Calculated properties

Q: What does LAK give for ZrNi2Sb2 (I4/mmm, No. 139)?
A: The volume is 18.9 A^3/atom.

Task: estimate the LDA result for CoBiO3 (Pm-3m, No. 221) (remark: doubtful).
Answer: volume 10.6 A^3/atom

Q: What does HSEsol give for NiCuAl (Imma) (at 3 GPa)?
A: The volume is 11.9 A^3/atom.

Q: What does HSE give for ZnAl2SnN4 (P1, No. 1)?
A: The volume is 11.8 A^3/atom.

Q: What does HSE give for Mn2SnGe (I4mm)?
A: The volume is 14.7 A^3/atom.

Task: estimate the GGA-PBEsol result for MnIrCoAl (F-43m, No. 216).
Answer: volume 12.4 A^3/atom

In experiments on C18H16O4S2 (P21/c) at ambient pressure, the volume is 10.39 Å³/atom (293 K, diffraction).
Task: estimate the PET-OMAD-S+D3(BJ) (machine-learned potential) result for C18H16O4S2 (P2_1/c, No. 14) (at 2 gigapascals).
Answer: volume 8.6 A^3/atom

Task: estimate the r²SCAN result for CaEuFe4Si4 (Cmmm, No. 65) (-1% (010) biaxial strain) (remark: doubtful: it relaxed to a cell whose proportions differ from the given one's by over 8%).
Answer: volume 15.7 A^3/atom